First-principles data

HSE06 run on K2CoO2 (space group P21/c) finished: calculated direct gap Eg^dir = 3.65 eV
HSE06 run on ordered Sr0.2Ca0.8O (space group R-3m) finished: calculated direct gap Eg^dir = 5.41 eV
HSE06 run on Cd2As2O7 (space group Fd-3m) finished: calculated direct gap Eg^dir = 0.93 eV, mass per unit volume = 6.97 g/cc, formation energy ΔEcp relative to the most competing phases = 150 meV/atom
HSE06 run on ordered Cs0.6Li0.4Cl (space group Imm2) finished: calculated direct gap Eg^dir = 6.73 eV
HSE06 run on Tl2HfS3 (space group P2_1/m) finished: calculated direct gap Eg^dir = 1.82 eV, calculated Eg (with SOC) = 1.35 eV
HSE06 run on KCaP3O9 (space group P-6c2) finished: calculated direct gap Eg^dir = 7.21 eV
HSE06 run on GeI2Br2 (space group C2/c) finished: calculated direct gap Eg^dir = 3.27 eV, calculated Eg (with SOC) = 3.00 eV
HSE06 run on In2V2O7 (space group Cm) finished: calculated direct gap Eg^dir = 2.52 eV, mass per unit volume = 5.05 g/cc, formation energy ΔEcp relative to the most competing phases = 17 meV/atom
HSE06 run on Cu2GaAlSe4 (space group I-4) finished: calculated direct gap Eg^dir = 1.78 eV, calculated Eg (with SOC) = 1.73 eV; vs measured: CuAl0.5Ga0.5Se2 (alloy): band gap 2.21 eV (single crystal, 10 K, from A exciton series, wavelength-modulated reflectivity)
r2SCANh run on In3VO6 (space group R-3) finished: calculated direct gap Eg^dir = 1.33 eV, mass per unit volume = 6.65 g/cc
HSE06 run on CaAl2O4 (space group P2_1/m) finished: calculated direct gap Eg^dir = 6.91 eV
HSE06 run on pyrochlore Nd2Zr2O7 (remark: 4f levels left out) finished: calculated direct gap Eg^dir = 5.16 eV, calculated Eg (with SOC) = 5.11 eV
HSE06 run on SrGa2S4 (space group Cccm) finished: calculated direct gap Eg^dir = 3.94 eV
HSE06 run on 1T-ZrS2 finished: calculated direct gap Eg^dir = 2.59 eV
HSE06 run on Ag4Bi2O5 (space group Pnna) finished: calculated direct gap Eg^dir = 2.91 eV
HSE06 run on BaMg2O3 (space group P-3m1) finished: calculated direct gap Eg^dir = 3.13 eV
HSE06 run on Sc(CH3PO3)F·H2O (space group P2_12_12_1) finished: calculated direct gap Eg^dir = 6.99 eV
HSE06 run on ordered ZnSe0.8S0.2 (space group I-4) finished: calculated direct gap Eg^dir = 2.58 eV, calculated Eg (with SOC) = 2.46 eV; vs measured: ZnSe0.8S0.2 (P63mc): band gap 2.84 eV (nanostructure, UV-vis absorption edge)
HSE06 run on Li5InCl8 (space group Cmmm) finished: calculated direct gap Eg^dir = 5.38 eV
HSE06 run on NaScHfO4 (space group Pmc2_1) finished: calculated direct gap Eg^dir = 5.83 eV
HSE06 run on Ba(OH)Br (space group Pnma) finished: calculated direct gap Eg^dir = 5.75 eV
HSE06 run on rock-salt SrO (space group Fm-3m) finished: calculated direct gap Eg^dir = 4.89 eV; vs measured: smallest direct gap 5.79 eV (NaCl structure, 2 K, at X)
HSE06 run on ZnBe3Te4 (space group I-42m) finished: calculated direct gap Eg^dir = 2.72 eV
HSE06 run on CaY2O4 (space group Fd-3m) finished: calculated direct gap Eg^dir = 5.93 eV
HSE06 run on villiaumite (NaF) finished: calculated direct gap Eg^dir = 8.64 eV; vs measured: band gap 11.5 eV (approximate)
HSE06 run on WN2 (space group P6_422) finished: calculated direct gap Eg^dir = 1.80 eV
HSE06 run on Ba2SeO5 (space group Fmm2) finished: calculated direct gap Eg^dir = 4.37 eV
HSE06 run on hexagonal delafossite YCuO2 finished: calculated direct gap Eg^dir = 4.06 eV, calculated Eg (with SOC) = 3.93 eV; vs measured: YCuO2 (phase not stated): optical gap 3.5 eV
HSE06 run on CdGeP2 chalcopyrite finished: calculated direct gap Eg^dir = 1.67 eV; vs measured: band gap 1.72 eV (chalcopyrite, 298 K, direct)
HSE06 run on Ag2HgSiSe4 (space group I-42m) finished: calculated direct gap Eg^dir = 0.96 eV
HSE06 run on Cd2Ga2Se5 (space group P2_1) finished: calculated direct gap Eg^dir = 2.21 eV, calculated Eg (with SOC) = 2.08 eV
r2SCANh run on Cs2CuMnCl6 (space group I4/mmm) finished: calculated direct gap Eg^dir = 1.44 eV, mass per unit volume = 3.75 g/cc, formation energy ΔEcp relative to the most competing phases = 19 meV/atom